| Formula | Symmetry | Case | Functional | Remark | Result | observed |
|---|---|---|---|---|---|---|
| Lu2Si2O7 | C2/m | at 3 GPa | vdW-DF-cx | - | electron effective mass 0.46 m_e | - |
| IrNi7 | Fm-3m | - | v2-sregTM | - | density of states within about 0.2 eV of the Fermi level 1.416 states/eV per atom; spin polarisation near the Fermi level -52.90 %; largest spin moment on one atom 0.856 μB | - |
| CsKAu2Cl8 | C2 | +1.5% shear strain between [010] and [001] | PBEsol | - | calculated smallest direct gap 2.021 eV | - |
| InCoHf2 | P4/mmm | - | PBEsol | - | elastic constant C12 87.78 GPa; elastic constant C13 100.7 GPa; elastic constant C33 171.8 GPa; elastic constant C44 19.44 GPa; largest spin moment on one atom 0.746 μB; Poisson's ratio (Hill average) 0.385 | - |
| Ni6Ti2B | Fm-3m | - | r2SCAN | - | density of states within about 0.2 eV of the Fermi level 1.351 states/eV per atom | - |
| Fe2TeSeS2 | Pm | - | HSE06 | doubtful | calculated band gap 0.34 eV | - |
| CoAl2Si2 | C2/m | - | TM | - | density of states within about 0.2 eV of the Fermi level 0.292 states/eV per atom | - |
| B5AlN4As2 | R3 | - | GFN1-xTB (tight binding) | - | bulk modulus 170 GPa | - |
| Kr | Im-3m | - | LDA | - | calculated smallest direct gap 6.784 eV | Kr (Fm-3m): band gap = 11.6 eV (exciton series limit in absorption and reflection) |
| Ag3Pt | I4/mmm | - | PBEsol | - | density of states within about 0.2 eV of the Fermi level 0.300 states/eV per atom; mean Fermi velocity 8.963 10⁵ m/s; shear modulus (Hill average) 43.57 GPa; Young's modulus (Hill average) 119.4 GPa; elastic constant C11 188.6 GPa; elastic constant C12 130.2 GPa | - |
| V2AlC | R-3m | - | BLYP | - | calculated band gap 0.00 eV | V2AlC (MAX phase): band gap = 0 eV (metallic, no gap) |
| SnCdPb3S5 | R3m | - | r2SCANh | - | calculated band gap 0.94 eV | - |